DFT results

We ran GFN1-xTB (tight binding) on B5N3PAs (Imm2) (sheared by +0.75% between the [001] and [100] axes) and found that its frequency of the lowest Γ-point optical mode (negative values denote imaginary frequencies) is 169.4 cm-1.
We ran r²SCAN on BaS2 (barium disulfide) (Immm) (+1.2% biaxial strain parallel to (010)) (remark: without LO-TO splitting) and found that its highest optical phonon frequency at Γ is 488 cm-1. Measurements on BaS2 (C2/c) find a highest zone-centre phonon of 474 cm⁻¹ (nanostructure, Raman).
When YAl2CNO (R-3m) (fixed ScAl2CNO cell) is calculated with evGW@r2SCAN, the calculated direct band gap is 1.895 eV.
We ran SevenNet-0+D3(BJ) (machine-learned potential) on SrCF (C2/m) and found that its E_f is -1.99 eV per atom.
We ran PET-OMAD-S (machine-learned potential) on Y2PtGa3 (Cm) and found that its bulk modulus B is 91 GPa.
We ran GGA-PBEsol on InVO4 (Cmcm) (+0.8% uniaxial strain along [100]) and found that its calculated direct band gap is 3.115 eV.
When La2GaSi2 (P4/mbm) is calculated with PET-OMat-S (machine-learned potential), the modulus of rigidity (Hill average) is 34.38 GPa, the Young's modulus (Voigt–Reuss–Hill average) is 85.53 GPa, the elastic modulus C11 is 64.43 GPa, the elastic modulus C12 is 38.62 GPa, the elastic modulus C13 is 48.92 GPa and the elastic modulus C33 is 137.0 GPa.
We ran PET-OMat-S (machine-learned potential) on AlB4P4Sb (I-4) and found that its volume is 14.5 Å³/atom.
We ran r²SCAN on Sr2FeH6 (Fm-3m) (remark: doubtful) and found that its hole effective mass (harmonic mean over directions) is 9.113 m_e.
We ran GGA-PBEsol on YGa2Si2 (P-3m1) and found that its volume is 19.6 Å³/atom.
We ran GGA-PBEsol on CsRbCdZrO4 (I-4) and found that its conduction-band effective mass is 0.50 m_e.
When Ruddlesden–Popper Sr3Ti2O7 (sheared by +0.75% between the [100] and [001] axes) is calculated with GW (G0W0 from r2SCAN), the calculated direct band gap is 4.000 eV.
We ran DFT-LDA on TiZrSnS6 (Cm) and found that its volume is 20.3 Å³/atom.
We ran r2SCAN+D3(BJ) on BeCd3O4 (I-42m) (remark: doubtful) and found that its mean electronic dielectric constant ε_∞ is 5.139 and its static refractive index n(0) averaged over directions is 2.267.
When InAl3Ga2N6 (Cm) (-3% biaxial strain parallel to (001)) is calculated with r²SCAN, the static relative permittivity is 8.9.
We ran SevenNet-0 (machine-learned potential) on SiTiN2O (I4mm) and found that its E_f is -1.63 eV per atom.
We ran HSE on LiPd5As (P4/mmm) (remark: doubtful) and found that its electronic density of states near the Fermi level (within about 0.2 eV) is 0.200 states/eV per atom.
We ran HSE on ordered Hf0.5Ti0.5Ir2Zn (P4/mmm) and found that its electronic density of states near the Fermi level (within about 0.2 eV) is 0.068 states/eV per atom.
We ran WC on Mg3Ir2RuIn3 (P-62m) and found that its electronic density of states near the Fermi level (within about 0.2 eV) is 0.668 states/eV per atom.
We ran PET-OMat-S (machine-learned potential) on Si3Sb4 (P63/m) and found that its modulus of rigidity (Hill average) is 9.28 GPa, its Young's modulus (Voigt–Reuss–Hill average) is 25.53 GPa, its elastic modulus C11 is 44.97 GPa, its elastic modulus C12 is 25.98 GPa, its elastic modulus C13 is 29.36 GPa and its elastic modulus C33 is 51.78 GPa.
When ZnCuP2O7 (P1) is calculated with r²SCAN, the magnetic moment per atom is 0.09 μB per atom.
When LaYO2 (R-3m) (pressure: 3 GPa) is calculated with r²SCAN, the volume is 20.3 Å³/atom.
We ran WC on KCu4S3 (P4/mmm) and found that its electronic density of states near the Fermi level (within about 0.2 eV) is 0.462 states/eV per atom.
When Rb2ZrCl2I4 (C2/m) is calculated with r2SCAN+SOC, the E_f is -1.78 eV per atom.
When Rb2NaP (P63/mmc) is calculated with r²SCAN, the conduction-band effective mass is 0.17 m_e.
When GeGaSbSe (P3m1) is calculated with rev-vdW-DF2, the E_f is -0.21 eV per atom.
When Te3Se5O18 (R3) is calculated with HSE06+D3(BJ) (remark: doubtful: it includes the strain energy of another functional's geometry), the enthalpy of mixing ΔH_mix from the R-3 end members Te4O9 and Se4O9 is 47.75 meV atom⁻¹.
We ran rev-vdW-DF2 on MoCu2Au2 (P-3m1) and found that its E_f is 0.16 eV per atom.
We ran PET-MAD-S 1.6 (machine-learned potential) on ordered In0.75Al0.25 (Cmmm) (remark: without LO-TO splitting) and found that its highest optical phonon frequency at Γ is 162 cm-1.
When AgAuIn2S4 (I-4) is calculated with HSE, the ρ is 5.614 g cm⁻³, the average nearest-neighbour interatomic distance is 2.498 Å, the cell parameter a is 5.862 Å, the c-axis lattice parameter is 11.41 Å and the average nearest-neighbor distance at the 4-coordinate Au site is 2.535 Å.
We ran HSE on FeIr2Mg3 (P4/mmm) (remark: not the ground state) and found that its volume is 15.3 Å³/atom.
When Na2BiIO6 (Fm-3m) is calculated with MACE-MPA-0 (machine-learned potential) (remark: without LO-TO splitting), the highest optical phonon frequency at Γ is 675 cm-1.